First-principles data

[MACE-MPA-0 (machine-learned potential)] Sn₃SrBa₂O₉ (space group Cmmm, No. 65): bulk modulus B = 134 GPa
[DFT-PBE] GeSiO4 (space group P321), -0.8% biaxial strain in the (0001) plane (remark: doubtful): hole effective mass m_h* harmonically averaged over directions = 2.204 m_e
[r²SCAN+rVV10] TiNbSnSrO₆ (space group F-43m, No. 216), at 5 GPa: calculated band gap E_g = 0.00 eV
[SCAN] cadmium(II) iodide, two-dimensional structure: valence band maximum below the vacuum level = 6.65 eV
[DFT (LDA)] Nb₂W (space group P-3m1, No. 164): cell volume per atom = 16.5 Å3/atom
[DFT-r2SCAN] FeNaK₃Cl₆ (space group R-3m, No. 166): net magnetization = 0.36 μ_B/atom
[DFT-PBE] L10 PtFe (space group P4/mmm): net magnetization = 1.64 μ_B/atom [experimental value: net moment 1.7 μB/atom]
[SevenNet-l3i5 (machine-learned potential)] Ru₂LaCaO₆ (space group Fm-3m, No. 225) (remark: without LO-TO splitting): highest phonon wavenumber at q = 0 (without LO–TO splitting) = 666 cm^-1